Simulation summary

GGA-PBEsol run on tetragonal V4Ru3Co (P4/mmm, no. 123) finished: net magnetic moment = 0.17 μB/atom
GGA-PBEsol run on trigonal NaCrTe2 (P-3m1, no. 164) finished: net magnetic moment = 0.75 μB/atom; vs measured: saturation moment per atom 0.65 μB (single crystal, in a saturating field, 2 K, SQUID magnetometry)
HISS run on rhombohedral Co5In2Ni (R3m, no. 160), +2% biaxial strain in the (10-10) plane (remark: doubtful: the cells may be in different spin or electronic states, so their differences needn't come from the stated change) finished: net magnetic moment = 1.31 μB/atom
r²SCAN run on Co4Pd3 (C2/m), spins ferromagnetic finished: net magnetic moment = 1.22 μB/atom
LDA run on cubic ReFe2Al (F-43m, no. 216), on the lattice of MnFe2Al (remark: doubtful: the run may have ended in a false, metastable or unconverged electronic or spin state) finished: net magnetic moment = 0.54 μB/atom
revTPSS run on cubic Nb4Ti4Ru4Al3Ga (P-43m, no. 215) finished: net magnetic moment = 0.45 μB/atom
MVS run on cubic VCu3 (Pm-3m, no. 221), on the lattice of VIr3 finished: net magnetic moment = 0.81 μB/atom
r²SCAN run on orthorhombic MnCo2Zn3 (Cmmm, no. 65), +1% biaxial strain in the (001) plane finished: net magnetic moment = 1.02 μB/atom
GGA-PBEsol run on tetragonal Ti2FeCo (P4/mmm, no. 123) finished: net magnetic moment = 0.17 μB/atom
GGA-PBEsol run on orthorhombic MoCoPt2 (Pmm2, no. 25), spins up-up-down-down finished: net magnetic moment = 0.00 μB/atom
r²SCAN run on LaNi2S4 (I41/a), spins alternating (001) planes finished: net magnetic moment = 0.00 μB/atom
r²SCAN+D3(BJ) run on orthorhombic ErSBr (Pmmn, no. 59) finished: net magnetic moment = 1.00 μB/atom